[rVV10] MoC(10-10) surface (space group P63/mmc), 10.1 Å slab (remark: doubtful: it includes the strain energy of another functional's geometry): surface energy = 2.4 J m-2
[PBE] WSSe (space group P-3m1), freestanding sheet, N = 3 layers: calculated band gap = 0.9 eV; vs measured: WSSe (P3m1): optical gap 1.9 eV (film, 1 layer, 0 K, photoluminescence)
[HSE06@PBE] B4C2SeS, freestanding sheet (remark: doubtful): E_vac − E_CBM = 2.8 eV
[RPBE] PdCuSn2(010) surface (space group Pnnm), 7.0 Å slab: work function φ = 3.9 eV
[HSE06] Al2CTe, (11-20) film, about 7 Å thick (on the ordered crystal's own axes): calculated smallest valence-to-conduction band gap at the same k-point = 1.577 eV
[PBE] YPb3 (space group Pm-3m), (111) surface, 11.3 Å film (remark: doubtful): electronic density of states near the Fermi level (within about 0.2 eV) = 0.770 states/eV per atom
[LDA] SbTiO3(11-20) surface (space group R3m), 8.5 Å slab: net spin moment = 0.0 μ_B/atom
[PBEsol] HfTiC2 (space group C2/m), Nb substituting for Ti, 25% Nb: electronic density of states near the Fermi level (within about 0.4 eV) = 0.190 states/eV per atom
[r2SCAN] ScCuSi (space group P-62m) (remark: doubtful: it includes the strain energy of another functional's geometry): E_form = -0.7 eV atom⁻¹
[r2SCAN+rVV10] GeSi3 (space group R3m), (11-20) surface, 11.6 Å film, hydrogen-capped: E_vac − E_CBM = 3.6 eV
[HSE06@PBE] Li2HCl(11-20) surface (space group R-3m), 8.3 Å slab: calculated smallest valence-to-conduction band gap at the same k-point = 4.596 eV
[PBEsol] Be6TeS5 (space group Cm): compression modulus = 88 GPa
[PBEsol+U] Sr2ZnTeO6 (space group Fm-3m): Poisson's ratio νH in the Hill approximation = 0.272, longitudinal wave speed cL in a polycrystal = 6.162 km s⁻¹, S-wave velocity of the polycrystalline material = 3.447 km s⁻¹, θD^el = 496.8 K
[PBE] fluorite-type CoSi2 (space group Fm-3m), Bi substituting for Si, 1 in 16: unit cell dimension a = 5.450 angstrom, average distance from the impurity site to the 4 nearest atoms = 2.483 angstrom, per-atom volume change ΔV/V0 = 5.123 %
[PBEsol] GeSi5N8 (space group Pm): unit cell dimension a = 7.700 angstrom, lattice parameter b = 2.948 angstrom, c-axis length = 7.729 angstrom
[LDA] KNi2Se2(100) surface (space group I4/mmm), 5.8 Å slab (remark: doubtful: it includes the strain energy of another functional's geometry): surface energy = 0.6 J m-2